## HfV2N (P4/nmm)
PET-OMat-S (machine-learned potential) results
lowest Γ-point phonon frequency excluding acoustic modes (imaginary reported as negative): 94.90 1/cm

## dimanganese antimonide (Mn2Sb) (P4/nmm)
r2SCAN meta-GGA results
remark: not the ground state; doubtful
formation energy per atom: -0.14 eV per atom
lab value: formation enthalpy -7.8 kcal/mol (298 K)

## CsLiZnTe2 (P3m1)
DFT-LDA results
theoretical energy gap: 0.55 eV

## Na3BiS4 (I-43m)
HSE06 hybrid DFT results
average volume per atom: 23.8 Å^3/atom

## SrNbIr2Al (I-4m2)
GGA-PBEsol results
remark: without LO-TO splitting
highest optical phonon frequency at Γ: 309 1/cm

## 2H-cadmium(II) iodide
HSEsol results
theoretical energy gap: 3.17 eV
lab value: band gap 3.48 eV (an indirect gap, at 77 K, by optical absorption, on a single crystal)

## CdZnHg2SeTe3 (Cm)
r2SCAN meta-GGA results
theoretical energy gap: 0.32 eV

## Sc2MgSi2 (P4/mbm)
GGA-PBEsol results
remark: without LO-TO splitting
highest optical phonon frequency at Γ: 443 1/cm

## Ag2CdO4 (I41/a)
r2SCAN meta-GGA results
lowest Γ-point phonon frequency excluding acoustic modes (imaginary reported as negative): 93.71 1/cm

## BaSi2 (P4332), +2.4% biaxial strain in the (001) plane, other dimensions held
HSE06 hybrid DFT results
theoretical energy gap: 0.36 eV
lab value: unstrained BaSi2 (orthorhombic BaSi2 type, Pnma): band gap 1.3 eV (300 K, indirect)

## PdAu2Sn4 (R-3m), +2% uniaxial strain along [0001]
PET-MAD-S 1.6 (machine-learned potential) results
remark: without LO-TO splitting
highest optical phonon frequency at Γ: 166 1/cm

## Mg6RhAg (I4/mmm)
r2SCAN meta-GGA results
DOS within ~0.2 eV of EF: 0.323 states/eV per atom

## Pd2CuIn (P4/mmm)
DFT-LDA results
remark: doubtful: it includes the strain energy of another functional's geometry
formation energy per atom: -0.38 eV per atom

## Mn2CoIn (P4mm)
r2SCAN meta-GGA results
remark: without LO-TO splitting
highest optical phonon frequency at Γ: 246 1/cm

## Ca3W2N6 (I4/mmm), -2.4% biaxial strain in the (001) plane
MS1 results
DOS within ~0.4 eV of EF: 0.087 states/eV per atom

## Al6As5Sb (C222), P = 2 GPa
B3LYP results
theoretical min. direct gap: 2.382 eV

## Mg3InAlS6 (R3m)
PET-OMat-S+D3(BJ) (machine-learned potential) results
formation energy per atom: -1.13 eV per atom

## CsK2P (Fm-3m)
r2SCAN+D3(BJ) results
remark: doubtful
orientationally averaged effective hole mass (harmonic average): 0.943 mₑ

## Sr2ZrTiO6 (C2/m), biaxial ε∥ = -0.8%, (001) plane
r2SCAN meta-GGA results
lowest Γ-point phonon frequency excluding acoustic modes (imaginary reported as negative): 66.72 1/cm
average electronic part of the relative permittivity: 4.837
static refractive index n(0) averaged over directions: 2.199

## MgZn4SeTe4 (Imm2), +2.4% [001] uniaxial strain, lateral dimensions fixed
r2SCAN meta-GGA results
static dielectric constant ε0: 10.2

## Pb5Se4Te (R3m)
GGA-PBEsol results
CBM effective mass: 0.35 mₑ

## LaHfNbO6 (P-31c)
r2SCAN-L results
orientationally averaged effective hole mass (harmonic average): 2.110 mₑ

## TiIrRuGe (I-4m2)
PET-OMat-S (machine-learned potential) results
average volume per atom: 14.4 Å^3/atom

## Hf2ZrNbN4 (Pmmm)
LDA (VWN) results
DOS within ~0.2 eV of EF: 0.338 states/eV per atom

## WNbSiGe (Pmm2)
PET-OMAD-S (machine-learned potential) results
Hill-averaged shear modulus GH: 64.57 GPa
Hill Young's modulus EH: 173.5 GPa
Poisson's ratio νH in the Hill approximation: 0.344
speed of sound (longitudinal, polycrystalline): 5.223 km s⁻¹
polycrystalline shear wave velocity: 2.548 km s⁻¹
Debye temperature derived from elastic moduli: 339.9 K

## YCuOSe (P4/nmm)
HSE06 hybrid DFT results
theoretical energy gap: 2.61 eV
lab value: optical gap 2.58 eV (polycrystal, bulk sample)

## η-AuSn4 (Ccce), biaxial ε∥ = +0.8%, (001) plane
MACE-MPA-0 (machine-learned potential) results
average volume per atom: 26.4 Å^3/atom
lab value: unstrained AuSn4 (Aea2): volume 24.84 Å³/atom (diffraction)

## Ti2S3Se (Pm)
HSE06 hybrid DFT results
remark: doubtful
theoretical energy gap: 0.25 eV

## MgHgSn2As2P2 (C2)
r2SCAN meta-GGA results
orientationally averaged effective hole mass (harmonic average): 0.133 mₑ
highest phonon frequency at q = 0 for the cell used in the calculation: 344.9 1/cm
MgHgSn2As4–MgHgSn2P4 mixing energy (I-4 endmembers as reference): 3.307 meV/atom

## ZrPt2SSe5 (P3m1), +0.75% uniaxial strain along [0001]
r2SCAN+D3(BJ) results
remark: without LO-TO splitting
highest optical phonon frequency at Γ: 317 1/cm

## PdCu4Sb (F-43m), +2.25% [001]/[110] shear strain
r2SCAN meta-GGA results
remark: without LO-TO splitting
highest optical phonon frequency at Γ: 327 1/cm

## In2GaTeSe2 (P3m1), -0.8% [11-20] uniaxial strain
rVV10 results
remark: without LO-TO splitting
highest optical phonon frequency at Γ: 239 1/cm